{"compound": "monoclinic ordered Si0.25Ge1.75Mo", "space_group": "No. 6", "system": "+0.5% biaxial strain in the (001) plane", "method": "rev-vdW-DF2", "volume [Å³/atom]": 16.2}
{"compound": "hexagonal NbS4Sn", "space_group": "No. 187", "method": "rev-vdW-DF2", "ΔH_f [eV/atom]": -0.65}
{"compound": "rhombohedral CNTaV", "space_group": "No. 160", "system": "on the lattice of TaNbCN", "method": "DFT (r2SCAN)", "near-Fermi-level density of states (DOS, window half-width ≈ 0.2 eV) [states/eV per atom]": 0.482, "mean magnitude of the group velocity on the Fermi surface [10⁵ m/s]": 4.172}
{"compound": "rhombohedral ordered Hf0.6Zr0.4N", "space_group": "No. 166", "system": "+3% uniaxial strain along [010]", "method": "DFT (PBE)", "computed band gap [eV]": 0.00}
{"compound": "tetragonal AlFeLu2O6", "space_group": "No. 87", "method": "DFT (PBE)", "remark": "not the ground state", "magnetic moment [μB/atom]": 0.50}
{"compound": "4H-zinc sulfide", "system": "+1.5% shear strain between [11-20] and [1-100]", "method": "HSE06@PBE", "computed band gap [eV]": 3.42, "experiment": "unstrained ZnS (4H, P63mc): band gap 3.85 eV"}
{"compound": "WMoSe4", "system": "sheet, +2.4% uniaxial strain along a shortest lattice vector", "method": "PET-OMat-S (machine-learned potential)", "E_strained − E_unstrained [meV/atom]": 5.126, "uniaxial stress as force per unit width (positive for tension) [N/m]": 2.088}
{"compound": "LaYO3", "space_group": "P3m1", "method": "MS2", "volume [Å³/atom]": 14.8}
{"compound": "hexagonal CoNb", "space_group": "No. 187", "method": "DFT (PBEsol)", "volume [Å³/atom]": 13.9}
{"compound": "trigonal ordered Ga0.5Al0.5N", "space_group": "No. 156", "system": "P3m1 order with 33% unlike pairs", "method": "HSE06@PBE", "computed band gap [eV]": 3.84}
{"compound": "rock-salt indium arsenide", "method": "DFT (PBEsol)", "single-crystal elastic constant C44 [GPa]": 17.88, "ν (Hill average)": 0.320, "longitudinal sound speed in the polycrystalline material [km s⁻¹]": 4.009, "transverse elastic wave velocity in the polycrystal [km s⁻¹]": 2.062, "θ_D^el [K]": 243.5, "experiment": "InAs (F-43m): Poisson's ratio 0.3, longitudinal speed of sound 4.28 km/s, transverse speed of sound 2.35 km/s, Debye temperature 249 K (bulk value)"}
{"compound": "Ag2Ta4O11", "space_group": "R-3c", "system": "on the lattice of Na2Ta4O11", "method": "DFT (r2SCAN)", "m_h* (harmonic average over directions) [mₑ]": 2.071}
{"compound": "orthorhombic NbSi2Zr", "space_group": "No. 26", "method": "PET-OMAD-S (machine-learned potential)", "Hill shear modulus [GPa]": 96.87, "VRH-averaged elastic modulus E [GPa]": 240.4}
{"compound": "monoclinic ordered CoGe0.5Si0.5", "space_group": "No. 4", "system": "+1% uniaxial strain along [100]", "method": "DFT (PBEsol)", "first-shell Co bond distance (max.) [Å]": 2.808, "average lateral strain [%]": -0.300}
{"compound": "NiAs-type MoN", "space_group": "P63/mmc", "system": "+2.25% shear strain between [1-100] and [11-20]", "method": "MACE-MPA-0 (machine-learned potential)", "E_strained − E_unstrained [meV/atom]": 3.033, "shear stress [GPa]": 4.341}
{"compound": "cubic Li2MgTl", "space_group": "No. 225", "method": "SCAN", "ΔH_f [eV/atom]": -0.34}
{"compound": "cubic InIrLi2", "space_group": "No. 216", "method": "optB86b-vdW", "volume [Å³/atom]": 15.5, "experiment": "InIrLi2 (Fm-3m): volume 17.01 Å³/atom (diffraction)"}
{"compound": "Zr2MoN3", "space_group": "Immm", "system": "at 12 GPa", "method": "PBE+SOC", "computed band gap [eV]": 0.00}
{"compound": "tetragonal O4TaV", "space_group": "No. 113", "system": "on the lattice of TaNbO4", "method": "DFT (PBE)", "computed band gap [eV]": 0.00}
{"compound": "cubic CGe7", "space_group": "No. 215", "method": "SevenNet-l3i5 (machine-learned potential)", "volume [Å³/atom]": 21.0}
{"compound": "AlB2-type Ni2Th", "method": "DFT (LDA)", "remark": "without LO-TO splitting", "highest Γ-point phonon frequency [cm⁻¹]": 250}
{"compound": "hexagonal ordered K0.5Li0.5Te", "space_group": "No. 194", "method": "DFT (PBE)", "density [g/cm3]": 3.492, "mean NN distance [Å]": 3.051, "lattice parameter along the a axis [Å]": 4.958, "unit cell dimension c [Å]": 13.46, "average nearest-neighbor distance at the 6-coordinate K site [Å]": 3.479}
{"compound": "monoclinic CoInNb2S2", "space_group": "No. 6", "method": "PET-OMat-S (machine-learned potential)", "Hill shear modulus [GPa]": 55.46, "VRH-averaged elastic modulus E [GPa]": 146.2}
{"compound": "rhombohedral CHfNZr", "space_group": "No. 160", "system": "-1.5% biaxial strain in the (0001) plane", "method": "DFT (PBE)", "near-Fermi-level density of states (DOS, window half-width ≈ 0.2 eV) [states/eV per atom]": 0.237, "mean magnitude of the group velocity on the Fermi surface [10⁵ m/s]": 8.615}
{"compound": "orthorhombic ordered EuFe2P1.5As0.5", "space_group": "No. 38", "method": "PBE+U", "magnetic moment [μB/atom]": 1.39}
{"compound": "CsCl-type CaHg", "method": "DFT (PBEsol)", "bulk elastic modulus [GPa]": 42}
{"compound": "orthorhombic tridymite (silica)", "space_group": "No. 20", "system": "+1.5% uniaxial strain along [010]", "method": "DFT (PBEsol)", "total (electronic + ionic) dielectric constant": 4.0, "experiment": "unstrained SiO2 (amorphous): static permittivity 3.78 (298 K)"}
{"compound": "monoclinic Ag3H4LiPt2", "space_group": "No. 5", "method": "DFT (r2SCAN)", "remark": "doubtful: it includes the strain energy of another functional's geometry", "ΔH_f [eV/atom]": -0.06}
{"compound": "ε-dititanium nitride", "system": "+3% uniaxial strain along [100]", "method": "DFT (PBE)", "near-Fermi-level density of states (DOS, window half-width ≈ 0.2 eV) [states/eV per atom]": 0.497, "E_strained − E_unstrained [meV/atom]": 5.990, "tension-positive uniaxial stress [GPa]": 5.239}
{"compound": "rhombohedral N7Sc4Y3", "space_group": "No. 166", "system": "R-3m order with 29% unlike pairs", "method": "DFT (PBEsol)", "ΔH_f [eV/atom]": -1.92}
{"compound": "monoclinic AlGaInP3", "space_group": "No. 9", "method": "HSE06@PBE", "computed band gap [eV]": 2.34}
{"compound": "Y2Ge2O7", "space_group": "C2/m", "system": "on the lattice of Y2Si2O7", "method": "DFT (PBEsol)", "Hill shear modulus [GPa]": 25.23, "VRH-averaged elastic modulus E [GPa]": 71.38, "ν (Hill average)": 0.415, "longitudinal sound speed in the polycrystalline material [km s⁻¹]": 5.845, "transverse elastic wave velocity in the polycrystal [km s⁻¹]": 2.230}